First-principles data

cubic perovskite CsPbBr₃
functional: GGA-PBEsol
direction-averaged hole mass mh (harmonic mean): 0.131 m₀
measured: CsPbBr3 (Pnma): hole mass 0.24 m_e (single crystal, angle-resolved photoelectron spectroscopy)